DFT results

HfWO$_{5}$ [I4mm] | HSE03 | computed band gap: 2.68 eV
Ba [Im-3m] | PBEsol+D3(BJ) | atomic volume: 53.2 Å³ per atom [observed: volume 63.44 Å³/atom (300 K, diffraction)]